DFT results

PET-OMAD-S (machine-learned potential) predicts that AgCuSb (space group F$\bar{4}$3m, no. 216) (-3% isotropic strain within the (001) plane) (remark: without LO-TO splitting) has a top optical phonon of 198 cm-1. rVV10 predicts that alpha-mercury sulfide (+0.8% isotropic strain within the (11$\bar{2}$0) plane) (remark: without LO-TO splitting) has a top optical phonon of 310 cm-1. In the lab, unstrained HgS (P3121) shows a highest zone-centre phonon of 342 cm⁻¹ (Raman and infrared spectroscopy). DFT-PBEsol gives Ra2SrBr6 (space group P-62m) (remark: without LO-TO splitting) a top optical phonon of 141 cm-1. vdW-DF3-opt2 predicts that MgGa2Se4 (space group R-3m) (remark: without LO-TO splitting) has a top optical phonon of 310 cm-1. rVV10 predicts that Te2O2I7Br (space group P1) (remark: without LO-TO splitting) has a top optical phonon of 761 cm-1. DFT-r2SCAN gives Ca$_{2}$AuIn (space group P4/mmm, no. 123) (remark: without LO-TO splitting) a top optical phonon of 191 cm-1. r2SCAN+rVV10 predicts that Hf$_{2}$PtS$_{3}$Se$_{3}$ (space group P3m1, no. 156) (remark: without LO-TO splitting) has a top optical phonon of 330 cm-1. DFT-PBEsol gives Ag$_{2}$HgGeS$_{3}$Te (space group Cm, no. 8) (+1.5% isotropic strain within the (001) plane) (remark: without LO-TO splitting) a top optical phonon of 352 cm-1.